Calculated properties

[DFT (r2SCAN)] C3H8CaNO7P (space group P21): r2SCAN gap without the coupling = 5.41 eV
[DFT (r2SCAN)] BaPd2Si2 (space group Cmcm): elastic constant (C11) = 169 GPa, elastic constant (C12) = 56.6 GPa, elastic constant (C13) = 15.5 GPa, elastic constant (C22) = 143 GPa, elastic constant (C23) = 37.1 GPa, elastic constant (C33) = 81.2 GPa
[hybrid DFT (HSE06)] HfPtSi (space group Pnma): theoretical band gap with spin-orbit coupling = 0.00 eV
[DFT (r2SCAN)] Y5RhAg4 (space group P4/mmm): width of hyperbolic range = 0.00 eV, mean interband ε2 from 800 to 2500 nm = 25
[DFT (r2SCAN)] FeIr2 (space group P-3m1), 193Ir Mössbauer spectroscopy: isomer shift against Ir metal (Ir) = 0.33 mm/s
[DFT (r2SCAN)] La2CoRu (space group P2_1/m): elastic constant (C44) = 6.2 GPa, elastic constant (C55) = 17.0 GPa, elastic constant (C66) = 14.2 GPa, elastic constant (C15) = 9.3 GPa, elastic constant (C25) = -1.0 GPa, elastic constant (C35) = 1.3 GPa
[hybrid DFT (HSE06)] 2H-CrSe2: theoretical band gap = 0.41 eV; vs experiment: CrSe2 (1H (trigonal prismatic) monolayer, P63/mmc): band gap 0.75 eV (monolayer, film, nanostructure, scanning tunneling spectroscopy)
[r²SCAN+U+rVV10] KMnInI4 (space group P2_1/m): formation energy = -0.96 eV/atom
[DFT (r2SCAN)] TlBa3RhO6 (space group R-3c): nearest neighbours (Rh–O) = 2.07 Å, nearest neighbours (Tl–O) = 2.34 Å, nearest neighbours (Ba–O) = 2.71 Å
[r²SCAN shifted to the HSE06 gap] CaH2P4O12 (space group P2_1/c): refractive index at long wavelengths = 1.53, electronic permittivity = 2.34, refractive index at 589 nm = 1.54, birefringence at long wavelengths = 0.046, birefringence at 589 nm = 0.047, Abbe number = 84
[DFT (r2SCAN)] Ce3PuO8 (space group Cmmm): formation energy = -3.68 eV/atom
[r²SCAN+U] Y2FeSbO7 (space group Imma): electron mass (along c) = 4.4 m_e, electron mass (along b) = 4.5 m_e, electron mass (along a) = 6.3 m_e